DFT (PBEsol) run on ordered In2S1.5Se1.5(100) (C2), slab thickness = 14.7 Å finished: ionization potential = 5.88 eV
r2SCAN meta-GGA run on Zr7C2N5 (C2/m), neutral Zr vacancy (site 3 of 4), 42-atom cell finished: density of states within about 0.4 eV of the Fermi level = 0.225 states/eV per atom
DFT (PBEsol) run on Ba2Pt6GeAs (R-3m) finished: formation energy = -0.63 eV/atom
SCAN+rVV10 run on Rh2Si(010) (Pnma), slab thickness = 7.8 Å finished: density of states within about 0.2 eV of the Fermi level = 0.797 states/eV per atom
optPBE-vdW run on wurtzite CdS (P63mc), W substitutional on Cd (W_Cd), 1-in-18 replacement (remark: doubtful) finished: net spin moment of the cell = 0.480 μB, largest spin moment on one atom = 0.279 μB
r2SCAN meta-GGA run on Mo2Re2S5Te3 (Pm), Cl substituting for S (site 4 of 5), 1 in 10 (remark: doubtful: it includes the strain energy of another functional's geometry) finished: substitution energy = 0.66 eV
TM run on SrY3In4 (P4/mmm), neutral Sr-on-Y antisite defect (Sr_Y) (site 3 of 3), supercell size: 32 atoms finished: density of states within about 0.4 eV of the Fermi level = 0.594 states/eV per atom
AM05 run on alpha-LiBi, Ge substitutional on Bi (Ge_Bi), 1-in-16 replacement finished: density of states within about 0.4 eV of the Fermi level = 0.342 states/eV per atom
DFT (PBEsol) run on CdHgMg4S4Se2 (Pm) finished: formation energy = -1.04 eV/atom
DFT (PBEsol) run on NdIrP (I41md) finished: lattice constant a = 4.010 Å, lattice constant c = 14.16 Å, density = 10.71 g/cm³, mean distance to the nearest neighbour = 2.572 Å, shortest distance between two atoms = 2.337 Å [lab value: a = 4.065, c = 14.221 Å (X-ray diffraction)]
r2SCAN+SOC run on TiWMoAl (F-43m) finished: volume = 15.5 Å³/atom
HSE06+D3 run on VPO5 (P4/nmm), 2D sheet, 1L finished: mean distance to the nearest neighbour = 1.535 Å, height between the outermost atoms = 2.132 Å, lattice constant a = 6.144 Å
r2SCAN meta-GGA run on TiIn (Pmma) finished: volume = 19.1 Å³/atom
PBEsol+DMFT run on Ta2RuFe3 (P63/mmc) finished: largest lasting moment of a d shell in the paramagnet = 0.712 μB, largest instantaneous moment of a d shell = 1.974 μB, mass enhancement of the quasiparticles = 1.734
r2SCAN+D3(BJ)-ATM run on MgV4GaC2 (P-6m2), (11-20) surface, 7.3 Å film finished: density of states within about 0.2 eV of the Fermi level = 0.727 states/eV per atom
HSE06 hybrid DFT run on Al4P2AsSb (I-4), neutral As-on-Sb antisite, 40-atom cell finished: computed widest gap near the Fermi level = 1.909 eV, computed gap between filled and empty levels = 1.909 eV
HSE06 hybrid DFT run on Sr2Sb2O7 (Cmcm) finished: computed band gap = 0.49 eV [lab value: Sr2Sb2O7 (weberite, Imma): band gap = 4.0 eV]
DFT-LDA run on SrHN (Cmcm), (001) surface, 13.6 Å film (remark: doubtful: it includes the strain energy of another functional's geometry) finished: surface energy = 0.43 J/m2
WC run on HgGeSe(11-20) (P3m1), slab thickness = 7.9 Å finished: computed smallest direct gap = 0.695 eV
r2SCAN meta-GGA run on ZnInAsSe (R3m) finished: electron effective mass = 0.06 m_e
rVV10 run on rhombohedral BN, neutral B interstitial (B_i), supercell size: 64 atoms finished: net spin moment of the cell = 1 μB, largest spin moment on one atom = 0.169 μB
B1WC run on stannite Cu2CdGeSe4 (I-42m), Pb substituting for Cd, 1 in 4 finished: computed widest gap near the Fermi level = 0.398 eV, computed gap between filled and empty levels = 0.398 eV [lab value: undoped Cu2CdGeSe4 (α, stannite type, I-42m): band gap = 1.2 eV]
DFT (PBEsol) run on NiAs-type TiSe finished: density of states within about 0.4 eV of the Fermi level = 0.608 states/eV per atom
r2SCAN meta-GGA run on La2W3O12 (C2/c) finished: formation energy = -2.87 eV/atom [lab value: formation enthalpy = -4540 kJ/mol, or -2.768 eV/atom]
mBEEF run on YZrPSe(11-20) (R3m), slab thickness = 7.5 Å finished: density of states within about 0.2 eV of the Fermi level = 0.515 states/eV per atom
DFT (PBEsol) run on GaSiO3 (P-31m) finished: static dielectric constant = 8.1
r2SCAN meta-GGA run on LaFeO3(11-20) (R-3c), slab thickness = 5.4 Å finished: magnetic moment = 0.83 μB/atom
MACE-MPA-0 (machine-learned potential) run on YIrO4 (P21/c), S substitutional on O (S_O) (site 1 of 4), 1-in-32 replacement finished: substitution energy = 2.95 eV
HSE06 hybrid DFT run on Ag2GeSTe2 (Cmc21), (010) surface, 10.9 Å film finished: electron affinity = 4.38 eV
HSE06 hybrid DFT run on AgHg2AlSe4(100) (I-42m), slab thickness = 12.0 Å finished: mean distance to the nearest neighbour = 2.456 Å, distance between the film's outermost nuclei = 12.47 Å, shortest distance between two atoms = 2.361 Å
r2SCAN meta-GGA run on RhCu3 (I4/mmm), Li substitutional on Cu (Li_Cu) (site 1 of 2), 1-in-24 replacement finished: lattice constant a = 3.693 Å, lattice constant c = 7.127 Å, mean distance from the doped site to its 12 nearest neighbours = 2.583 Å, change in volume per atom = 0.009 %
evGW0@r2SCAN run on wurtzite InP (P63mc), Bi substituting for In, 1 in 24 finished: computed widest gap near the Fermi level = 0.898 eV, computed gap between filled and empty levels = 0.898 eV [lab value: InP (P63mc): band gap = 1.42 eV (nanostructure, 300 K, photoluminescence)]